SevenNet-0 (machine-learned potential) predicts that Mo2PtNi (Pmm2) (remark: without LO-TO splitting) has a highest zone-center phonon of 201 cm⁻¹. WC predicts that AlInLa₂ (Fm-3m) has a density of states within about 0.2 eV of the Fermi level of 0.529 states/eV per atom and a mean Fermi velocity of 3.821 10⁵ m/s. HSE06 hybrid DFT predicts that Cd₆S₃Se₂Te (C2/m) (remark: doubtful: it includes the strain energy of another functional's geometry) has a formation energy of -0.56 eV per atom. r2SCAN meta-GGA gives antifluorite Li2Te (Fm-3m) a computed smallest direct gap of 3.827 eV. PET-OMat-S (machine-learned potential) gives NbNiSi2 (P4/nmm) a lowest optical phonon at the zone centre (negative if imaginary) of 139.9 cm⁻¹. HSE06 hybrid DFT gives Ga2Te5 (I4/m) (+2.25% uniaxial strain along [100], other dimensions held) a computed smallest direct gap of 1.746 eV, an energy relative to the unstrained cell of 1.846 meV/atom and a uniaxial stress, positive in tension of 0.784 GPa. In the lab, Ga2Te5 (I4/m) shows a smallest direct gap of 1.36 eV (film, optical absorption corrected for scattering). HSE06 hybrid DFT gives OsBaO₃ (Pm-3m) (under 4 GPa) a volume of 12.5 Å³ per atom. PET-OMat-S (machine-learned potential) predicts that CdNaRbSe₂ (I-4m2) has a shear modulus (Hill average) of 7.06 GPa, a Young's modulus (Hill average) of 18.73 GPa, an elastic constant C11 of 44.10 GPa, an elastic constant C12 of 8.21 GPa, an elastic constant C13 of 7.29 GPa and an elastic constant C33 of 30.60 GPa. r2SCAN meta-GGA gives Nb4Rh4Bi3Sb (P-43m) a volume of 20.7 Å³ per atom. LDA (VWN) predicts that Ni5Al3 (Cmmm) has a density of states within about 0.2 eV of the Fermi level of 0.489 states/eV per atom. DD-RSH-CAM gives SrBrI (C2/m) a computed band gap of 6.39 eV. Experiment gives SrBrI (Pnma) an optical gap of 5.7 eV (78 K). r2SCAN meta-GGA predicts that FrMnBr3 (P63/mmc) (remark: not the ground state) has a highest zone-centre vibration of the computed cell of 220.9 cm⁻¹ and a largest spin moment on one atom of 4.602 μB. HSE06 hybrid DFT gives Mg₄S₂SeTe (P4mm) a computed smallest direct gap of 2.569 eV and a hole mass (harmonic mean over directions) of 0.427 m_e. LAK predicts that Al₄BP₅ (R3m) has an electron effective mass of 0.23 electron masses. HSE06 hybrid DFT gives AuAgSn (Imm2) (remark: doubtful: it relaxed to a cell whose proportions differ from the given one's by over 8%) a formation energy of -0.06 eV per atom. r²SCAN+D3(BJ) predicts that AsSeBr (P3m1) has a lowest optical phonon at the zone centre (negative if imaginary) of 79.48 cm⁻¹, a mean lattice thermal conductivity at 300 K of 2.641 W/(m K), a lattice thermal conductivity across the c axis at 300 K of 3.528 W/(m K), a lattice thermal conductivity along the c axis at 300 K of 0.869 W/(m K) and a mean lattice thermal conductivity at 300 K with a single isotope of each element of 2.651 W/(m K).